| Compound | Symmetry | System | Functional | Remark | Result | expt. |
|---|---|---|---|---|---|---|
| monoclinic Au₃Pt | C2/m, monoclinic | (0 1 0)-oriented surface, 7.1-Å-thick slab | RPBE | doubtful: it includes the strain energy of another functional's geometry | surface energy 1.1 J/m^2 | - |
| cubic magnesia | Pm3̄n, cubic | neutral Mg self-interstitial, 24 atoms/cell | HSE06@PBE | doubtful | calculated largest spacing between adjacent energy levels near the Fermi level 2.629 eV | undoped MgO (rock salt, Fm-3m): band gap 7.83 eV |
| rhombohedral GeSb₂Se₄ | R3m, rhombohedral | two-dimensional crystal, 1-layer-thick film | HSE03 | doubtful | ionisation energy 5.8 eV | - |
| ZnSiN2 | P3m1 | S substituting for N (next to 1 Si), 1 in 18 | DFT-PBEsol | - | a 3.074 Å; cell parameter along the c axis 5.249 Å; mean dopant–nearest-neighbour distance 2.082 Å; volume change per atom 3.070 % | - |
| Cd2ZnS2Se | P3m1 | (11-20) surface, 6.2 Å film | PBE0@PBE | - | electron affinity (EA) 3.5 eV | - |
| SiGe | R-3m | neutral Si-on-Ge antisite, 52-atom cell | GFN1-xTB (tight binding) | - | calculated energy gap between occupied and unoccupied states 0.147 eV | - |
| trigonal Nb₃ZrSi₂C₆ | P3m1, trigonal | N substitutional on C (site 3 of 6), 1/18 substitution | MACE-MPA-0 (machine-learned potential) | - | substitution energy -1.8 eV | - |
| Mo2S2SeTe | Pm | sheet, 2 layers | r2SCAN+rVV10 | doubtful | ionisation energy 4.5 eV | - |
| monoclinic NbTaC | Cm, monoclinic | P substitutional on C (site 2 of 2), 11.1% P-doped | DFT-PBEsol | - | electronic DOS in a window of about ±0.4 eV centered on the Fermi energy 0.405 states/eV per atom | - |
| orthorhombic tridymite (SiO2) | C2221 | (110) surface, 4.4 Å film | HSE06@PBE | - | electron affinity (EA) 2.5 eV | SiO2 (amorphous): electron affinity 0.9 eV (298 K) |
| rhombohedral BiSc₃O₆ | R3, rhombohedral | - | SCAN | - | electron effective mass 1.23 m₀ | - |
| ZrCuSiAs | P4/nmm | Sn substituting for As, 1 in 8 | DFT-PBE | - | electronic DOS in a window of about ±0.4 eV centered on the Fermi energy 0.222 states/eV per atom | - |